Simulation summary

According to HSE06, TiSiC2 (space group P3m1) (+1.2% biaxial strain in the (0001) plane) has a theoretical minimum direct band gap of 1.718 eV.
According to PBE, Ba₂NbO₆Zr (space group Fm3̄m) has a formation energy from the elements of -3.05 eV per atom.
According to PBE0@PBE, AlGa₂N₃ (space group P3m1) (33% unlike-species pairs, P3m1 ordering) has a theoretical E_g of 4.42 eV. Experimentally, AlGa2N3 (alloy, P63mc) has a band gap of 4.09 eV (film, photoluminescence peak).
According to LDA, CdSe₂Sn (space group P6̄m2) (at 6 GPa) has a density of states within about 0.2 eV of the Fermi energy of 0.448 states/eV per atom.